First-principles data

crystal, symmetry, measured, functional, remark, calculated energy gap [eV]
Ho5Ru2Cu3, R-3m, -, r2SCAN, 4f levels left out, 0.00
NbHSe2, R3m, -, HSE06, -, 1.96
tetragonal RbLi2AsS4, "I-42m, No. 121", -, DD-r²SCANH with spin-orbit coupling, -, 3.93
trigonal BaCd2As2, "P-3m1, No. 164", "BaCd2As2 (CaAl2Si2-type trigonal, P-3m1): band gap 0.4 eV (ceramic, four-probe electrical resistivity versus temperature)", r2SCAN, -, 0.47
tetragonal Mg2ThSiN4, "I-42m, No. 121", -, HSE06, -, 3.78
monoclinic gallium sesquioxide, "P2_1, No. 4", "Ga2O3 (β, C2/m): band gap 4.85 eV (approximate)", HSE06, -, 4.06
ZrOsTe, F-43m, -, HSE06, -, 0.81
stannite-type Cu2ZnSiTe4, -, band gap 1.47 eV (tetragonal), HSE06 with spin-orbit coupling, -, 0.81
tetragonal ReAl, "P4/nmm, No. 129", -, r2SCAN, -, 0.00
hexagonal Rh2SbTe2, "P6_3/mmc, No. 194", -, r²SCAN+rVV10, -, 0.00
trigonal AgHg2TaF6, "P-31m, No. 162", -, r²SCAN+rVV10, -, 0.00
Ba4Bi2O, I4mm, -, r²SCAN+rVV10, -, 0.86
tetragonal Hg2GeSe4, "I-42m, No. 121", "Hg2GeSe4 (I-4): band gap 1.17 eV (powder, UV-vis diffuse reflectance)", HSE06, -, 1.38
rhombohedral Cd3In2Te6, "R3, No. 146", Cd3In2Te6 (phase not stated): band gap 1.16 eV (single crystal), HSE06, -, 1.45
rhombohedral Cu2Al3TaS8, "R-3m, No. 166", -, HSE06, -, 0.77
SrNH, R3m, -, DD-r²SCANH with spin-orbit coupling, -, 3.68
orthorhombic lanthanum polyphosphate, "C222_1, No. 20", -, HSE06, -, 7.51
rhombohedral SrMgBiH, "R-3m, No. 166", -, PBEsol, -, 0.78
orthorhombic Zn2AlPS2, "Imm2, No. 44", -, HSE06, -, 3.38
cubic HoPd2Pb, "Fm-3m, No. 225", -, r2SCAN, 4f levels left out, 0.00
antifluorite Rb2O, Fm-3m, -, DD-r²SCANH with spin-orbit coupling, -, 4.08
tetragonal K3Si3B2O10Cl, "I-4, No. 82", -, r2SCAN, -, 5.97
Cu2ZrSeI4, I4, -, HSE06, -, 1.36
Li2MgF4, Cmmm, -, HSE06, -, 10.01
tetragonal cesium tetrahydridoborate, "P4_2/nmc, No. 137", -, HSE06, -, 6.90
NaCaAlH6, F-43m, -, HSE06, -, 3.21
orthorhombic Cs2(CN)(N3), "Pnma, No. 62", -, HSE06, -, 5.64
trigonal Li2Mg4O5, "P-3m1, No. 164", -, an optimally tuned hybrid, -, 8.32
tetragonal BaSn2P2, "P4_2mc, No. 105", -, HSE06, -, 1.47
SrPd3B2, P6/mmm, -, r2SCAN, -, 0.00
tetragonal In2TeSe2, "I4_1md, No. 109", -, HSE06, -, 2.20
double perovskite lanthanum zinc titanate, -, "band gap 3.9 eV (powder, diffuse reflectance)", GW (G0W0@r²SCAN), -, 5.00